{"compound": "yttrium orthoaluminate", "space_group": "No. 156", "expt.": "YAlO3 (P63/mmc): volume 12.34 Å³/atom (diffraction)", "method": "SevenNet-0+D3(BJ) (machine-learned potential)", "volume per atom [Å^3/atom]": 12}